First-principles data

## manganese disulfide (R-3m, No. 166), ultrathin sheet, 2 ML
r2SCAN+rVV10 results
calculated energy gap: 0.52 eV
expt.: bulk MnS2 (Pa-3): band gap = 2.0 eV (approximate value quoted from Zhou et al.)

## BaSr3Au8Al4Sn4 (I4mm, No. 107)
r²SCAN results
density: 9.065 g cm⁻³
average distance from each atom to its closest neighbor: 2.792 Å
Ba–neighbour distance averaged over the 17 closest atoms: 3.584 Å
Sr–neighbour distance averaged over the 17 closest atoms: 3.557 Å

## Y6ZnTe2 (yttrium zinc telluride) (P-62m, No. 189), S atom occupying a Te lattice site, site fraction 1/6
HSE results
substitution energy E_sub: 0.22 eV

## intermetallic ZrCuAl2 (P4/mmm, No. 123), neutral Zr on the Cu site, supercell size: 32 atoms, reference: pure elements
GGA-PBEsol results
E_f: 0.77 eV